Task: estimate the PBEsol result for tetragonal MnB in I4_1/amd.
Answer: K0 266 GPa

Task: estimate the PBEsol result for orthorhombic Na2AuBi in Cmcm.
Answer: K0 27 GPa

Q: What does PBEsol give for rhombohedral IrSn in R-3m?
A: The K0 is 180 GPa.

Q: What does MACE-MPA-0 (machine-learned potential) give for SrCaO4 in C2/m (remark: doubtful: it relaxed to a cell whose proportions differ from the given one's by over 8%)?
A: The K0 is 89 GPa.

Task: estimate the r2SCAN result for Sc3Hf2TaCo6 in Cmmm (on the lattice of Sc3Hf2TaIr6).
Answer: K0 91 GPa

Task: estimate the r2SCAN result for orthorhombic Hf5C4O in Immm.
Answer: K0 239 GPa

Task: estimate the PBEsol result for hexagonal Pd2Ge3 in P6_3/mmc.
Answer: K0 123 GPa

Q: What does EAM (force field) give for TaNi3 in Pmmn?
A: The K0 is 204 GPa.

Task: estimate the PET-OMat-S (machine-learned potential) result for B6PBi3Sb2 in P3m1.
Answer: K0 92 GPa

Q: What does PET-OMat-S (machine-learned potential) give for Ca6Cr2O in Fm-3m (remark: not the ground state)?
A: The K0 is 28 GPa.

Q: What does PBEsol give for hexagonal BaPt in P6_3/mmc?
A: The K0 is 58 GPa.

Q: What does MACE-MPA-0 (machine-learned potential) give for LaPtBiO in P4/nmm (remark: doubtful: it relaxed to a cell whose proportions differ from the given one's by over 8%)?
A: The K0 is 45 GPa.

Task: estimate the PBEsol result for tetragonal MgAt2 in I-42d.
Answer: K0 8 GPa

Task: estimate the r2SCAN result for cubic perovskite BaNbO3 in Pm-3m (at 2 GPa).
Answer: K0 194 GPa

Q: What does r2SCAN give for L12 TiAl3 in Pm-3m?
A: The K0 is 116 GPa.
Experiment gives TiAl3 (I4/mmm) a bulk modulus of 97 GPa (ultrasonic pulse echo).

Q: What does PET-OMat-S (machine-learned potential) give for tetragonal La2FeIr4Ge3 in P-4m2 (remark: not the ground state)?
A: The K0 is 141 GPa.